Calculated properties

- Y2ScAlO6 (P2_1/c): PBE volume per atom 11.4 A^3/atom
- SrNi2AlO6 (P-1): r²SCAN volume per atom 12.1 A^3/atom
- Ag2RuTaO6 (C2/c): r²SCAN volume per atom 13.4 A^3/atom
- CaPd3Ge2 (P6/mmm): r²SCAN volume per atom 18.1 A^3/atom
- Na3MnAsCl2 (P4/nmm): PBE volume per atom 22.2 A^3/atom
- CsKMn3S4 (C2/m): r²SCAN volume per atom 25.1 A^3/atom
- Mn5NbO12 (C2/m): r²SCAN volume per atom 9.8 A^3/atom
- LiVO2 (P3m1): r2SCAN+U volume per atom 9.7 A^3/atom
- LiAlSi (P63mc): r²SCAN volume per atom 16.9 A^3/atom [observed: LiAlSi (F-43m): volume = 17.38 Å³/atom (diffraction)]
- NaLiWO4 (Cmcm): PBE volume per atom 14.2 A^3/atom
- CsAlS2 (C2/c): PBE volume per atom 32.6 A^3/atom
- NaBe4N3 (P4/mmm): r²SCAN volume per atom 8.2 A^3/atom
- Tb3Mg11Ru2 (P4/mmm): r²SCAN volume per atom 22.6 A^3/atom
- TcMn6Ir6 (Immm): r²SCAN volume per atom 13.8 A^3/atom
- Sr2V2O7 (C2/m): r²SCAN volume per atom 16.4 A^3/atom [observed: Sr2V2O7 (P41): volume = 14.50 Å³/atom (diffraction)]
- Si (P6_122): r²SCAN volume per atom 21.9 A^3/atom [observed: Si (Fd-3m): volume = 20.02 Å³/atom (300 K, diffraction)]